As measured, NiO (Fm-3m) has a volume of 9.08 Å³/atom (diffraction). We ran PBEsol on nickel oxide [R-3m] and found that its volume is 8.7 Å³ per atom. When unstrained Bi2Se3 (R-3m) is measured, the volume is 28.38 Å³/atom (diffraction). We ran LDA on rhombohedral Bi2Se3 [R-3m] (-1.5% uniaxial strain along [0001]) and found that its volume is 27.0 Å³ per atom. We ran vdW-DF3-opt1 on As2 Cs1 Mg4 P1 [P4/mmm] (-1% biaxial strain in the (100) plane) and found that its volume is 25.2 Å³ per atom. We ran SG4 on Ba1 Ca1 Ge6 Ir2 [Amm2] (at 9 GPa) and found that its volume is 18.4 Å³ per atom. We ran PBEsol on Mn7Al2 [P-3m1] (remark: doubtful) and found that its volume is 11.1 Å³ per atom. Experimentally, unstrained WB (I41/amd) has a volume of 10.27 Å³/atom (diffraction). We ran HISS on β-WB [Cmcm] (+1.2% uniaxial strain along [010]) and found that its volume is 10.2 Å³ per atom. When Ca1 Nb1 O6 Sb1 [Cm] is calculated with optPBE-vdW, the volume is 14.2 Å³ per atom. As measured, AgAlSe2 (I-42d) has a volume of 23.83 Å³/atom (diffraction). We ran PBEsol+D3(BJ) on chalcopyrite silver aluminum selenide and found that its volume is 23.4 Å³ per atom. When Hg1 In1 P1 Te1 [R3m] (+1.5% biaxial strain in the (10-10) plane) is calculated with LDA, the volume is 29.4 Å³ per atom. When N6 Nb1 Ta1 Zn4 [Cm] is calculated with AM05, the volume is 12.5 Å³ per atom. We ran r²SCAN-L on MgHgTe2 [C2/m] and found that its volume is 31.9 Å³ per atom. We ran MACE-MPA-0 (machine-learned potential) on Bi2 In1 O6 Sc1 [R3] and found that its volume is 14.6 Å³ per atom. We ran PET-MAD-S 1.6+D3(BJ) (machine-learned potential) on Cs2 Ge2 S2 Se2 Sr1 [C2/m] and found that its volume is 30.2 Å³ per atom. When Cd4 S1 Se3 [R3m] (+2% biaxial strain in the (0001) plane) is calculated with LDA, the volume is 27.3 Å³ per atom. When RhAg4 [I4/m] (-1.2% uniaxial strain along [001]) is calculated with PET-OMat-S (machine-learned potential), the volume is 16.9 Å³ per atom. When Al5Bi3Se3 [Pmm2] is calculated with HSE06, the volume is 30.1 Å³ per atom.